DFT results

PET-OMat-S (machine-learned potential) run on TaNbN2 (Imm2), (100) surface, 4.4 Å film finished: surface energy = 2.66 J/m2
GGA-PBEsol run on Al₄HfZrC₅ (R3m, No. 160), neutral carbon vacancy (site 3 of 5), 33-atom cell finished: average outward displacement of the defect's nearest neighbors = 0.113 angstrom, max. displacement of host atoms = 0.120 angstrom
SevenNet-l3i5 (machine-learned potential) run on Zr₄TaNbW₂C₈ (P-1, No. 2) finished: bulk elastic modulus = 280 GPa
GGA-PBE run on chalcopyrite CuGaS₂, (110) facet, 5.7 Å film finished: ⟨dNN⟩ = 2.251 angstrom, separation of the film's two opposite outermost atomic planes = 4.343 angstrom, min. internuclear distance = 2.202 angstrom
r²SCAN+D3(BJ) run on anti-NiAs-type NbN, (11-20) facet, 7.5 Å film finished: surface energy = 3.36 J/m2
GGA-PBEsol run on Pt₂Ga₃ (P-3m1, No. 164), neutral gallium vacancy (11-fold site), 30-atom cell, Pt-rich finished: E_form = 0.53 eV
HSE06@PBE run on SnGeSe₂ (Pmc2₁, No. 26), two-dimensional structure, 1 layer (remark: doubtful) finished: E_vac − E_VBM = 4.61 eV
GGA-PBEsol run on SrB₆ (Pm-3m, No. 221), (110) facet, 14.7 Å film finished: surface energy = 3.05 J/m2
GGA-PBE run on LuBi, (001)-oriented film, about 12 Å thick, with P for the outermost Bi finished: WF = 3.60 eV
GGA-PBEsol run on ilmenite-type CdTiO₃, (10-11) facet, 4.3 Å film finished: calculated bandgap = 2.35 eV [lab value: CdTiO3 (R-3): band gap 4.03 eV (film, 174.85 nm, UV-Vis transmission)]
LDA run on GeBiSbTe₄ (R3m, No. 160), two-dimensional structure, 2 layers (remark: doubtful) finished: WF = 4.51 eV
GGA-PBE run on BaNb₂O₆ (P-31m, No. 162) finished: C33 = 89.48 GPa, C44 = 25.37 GPa, highest Gamma-point phonon wavenumber of the calculated cell = 719.5 cm-1, Hill-averaged Poisson ratio = 0.332, vL (polycrystal) = 5.183 km s⁻¹, vt (polycrystal) = 2.600 km s⁻¹
GGA-PBEsol run on Sb₂TeSe₂, two-dimensional structure (remark: doubtful: the cell and its end members may not have kept one structure) finished: mixing energy relative to isostructural Sb₂Se₃ and Sb₂Te₃ sheets = 2.629 meV/atom
GFN1-xTB (tight binding) run on TiSe (P6₃/mmc, No. 194) finished: electronic density of states near the Fermi level (within about 0.4 eV) = 3.272 states/eV per atom
HSE06@PBE run on CaZn2As2 (P-3m1), (10-11) surface, 9.7 Å film finished: calculated direct band gap = 1.501 eV
LDA run on Mg₂GeSiN₄ (Pc, No. 7), neutral silicon antisite on the germanium site, 32-atom cell, from the pure elements finished: E_form = -2.46 eV